First-principles data

orthorhombic germanium selenide, two-dimensional crystal, layer count 2 / PW91 / electron affinity χ: 3.56 eV; vs observed: GeSe (Pnma): electron affinity = 4.27 eV (ionisation energy less the band gap)
KLaTi2O6 [I-42m], (100) surface, 10.9 Å film / DFT (PBE) / electron affinity χ: 3.72 eV
MnP2SnS6 [C2], two-dimensional crystal, layer count 2 / r2SCAN+rVV10 / electron affinity χ: 4.12 eV
CuPt-ordered Ga2AsSb [R3m], (11-20)-oriented surface, 6.4 Å thick film / DFT (LDA) / electron affinity χ: 4.76 eV
Ag3SnP7 [P2_1/m], (010)-oriented surface, 16.5 Å thick film / DFT (LDA) / electron affinity χ: 5.07 eV
H2CrO2 [Cmc2_1], two-dimensional crystal, layer count 2 / r2SCAN+rVV10 (remark: not the ground state) / electron affinity χ: 1.70 eV
cubic strontium chloride, (110)-oriented surface, 7.3 Å thick film / SCAN / electron affinity χ: 1.20 eV
Ga3Te2S, sheet / HSE06@PBE / electron affinity χ: 3.48 eV
Ga2BAs3 [Imm2], (100)-oriented surface, 7.6 Å thick film / DFT (r2SCAN) / electron affinity χ: 4.35 eV
Si2GeN4 [P2_1/m], (010)-oriented surface, 7.4 Å thick film / DFT (PBEsol) / electron affinity χ: 4.64 eV
galena (lead sulfide), (110)-oriented surface, 8.3 Å thick film / DFT (PBEsol) / electron affinity χ: 3.39 eV; vs observed: PbS (Fm-3m): electron affinity = 4.6 eV (300 K)
Sr2TiSnO6 [I4/m], (100)-oriented surface, 8.4 Å thick film / DFT (PBEsol) / electron affinity χ: 3.72 eV